Simulation summary

Calculations on Ni2PtPd (Pmmm) with PBEsol yield a volume of 12.8 Å³/atom.
With PET-OMAD-S (machine-learned potential), we obtain for SiSn (#119) a volume of 21.1 Å³/atom.
With PET-MAD-S 1.6 (machine-learned potential), we obtain for MgCdTe₂ (#160) a volume of 34.4 Å³/atom.
With BLYP, we obtain for ZrSiC₂ (#160) a volume of 13.9 Å³/atom.
Calculations on Ag₂Li₃F₅ (#139) (at 4.5 GPa) with PET-MAD-S 1.6 (machine-learned potential) (remark: doubtful: it relaxed to a cell whose proportions differ from the given one's by over 8%) yield a volume of 10.1 Å³/atom.
Calculations on Ni₃ZnB (#221) with PBE yield a volume of 11.1 Å³/atom.
With MACE-MPA-0+D3(BJ) (machine-learned potential), we obtain for AgCuCl₂ (#156) (+1.2% biaxial strain in the (0001) plane) a volume of 22.2 Å³/atom.
Calculations on AgNbP₂ (#166) with PBEsol yield a volume of 16.4 Å³/atom.
With PBEsol, we obtain for MnFe₇ (#65) (+0.5% biaxial strain in the (010) plane) a volume of 10.9 Å³/atom.
With rigid-ion Morse (force field), we obtain for Ba4CaZr5O15 (Cmmm) (+1% uniaxial strain along [001]) a volume of 14.7 Å³/atom.
With LDA, we obtain for Sn2HfGeSi2N8 (Pm) (+1.6% biaxial strain in the (001) plane) a volume of 13.6 Å³/atom.
Experiment gives unstrained SiO2 (P6222) a volume of 13.23 Å³/atom (diffraction). With r2SCAN, we obtain for high quartz (SiO₂) (+1% uniaxial strain along [1-100]) a volume of 13.7 Å³/atom.